DFT results

PBEsol predicts that face-centered cubic gold has an elastic constant C44 of 35.26 GPa, a Poisson's ratio (Hill average) of 0.435, a longitudinal speed of sound in a polycrystal of 3.285 km/s, a transverse speed of sound in a polycrystal of 1.111 km/s and an elastic Debye temperature of 146.4 K. Experimentally, it has a C44 of 42 GPa (cubic, single crystal, 296.5 K), a Poisson's ratio of 0.42, a longitudinal speed of sound of 3.25 km/s (polycrystal), a transverse speed of sound of 1.2 km/s (approximate) and a Debye temperature of 165 K (low-temperature value).
LDA gives nitratine (nitrate of soda) (R3̄c, no. 167) (pressure: 5 GPa) a volume of 10.2 Å³/atom. Experiment gives NaNO3 (R-3c) at ambient pressure a volume of 12.50 Å³/atom (diffraction).
PBEsol gives rutile tin(IV) oxide (P4₂/mnm, no. 136) ((001)-plane biaxial strain: -1.5%) a strain normal to the (001) plane of 1.135 %.
PET-MAD-S 1.6 (machine-learned potential) gives HgBe2P2 (P-3m1) a volume of 15.6 Å³/atom.